According to hybrid DFT (HSE06), monoclinic Ti2TaVC2 (space group Cm) has a volume per atom of 12.6 Å^3/atom. At the PBEsol+D3 level, tetragonal BaMgSb (space group I4/mmm) shows a volume per atom of 30.9 Å^3/atom. At the DFT (PBEsol) level, delafossite CuInO2 (space group R-3m) shows a volume per atom of 13.5 Å^3/atom. As measured, it has a volume of 13.60 Å³/atom (diffraction). At the DFT (LDA) level, AlB2-type yttrium diboride (space group P6/mmm) shows a volume per atom of 11.6 Å^3/atom. As measured, it has a volume of 12.12 Å³/atom (diffraction).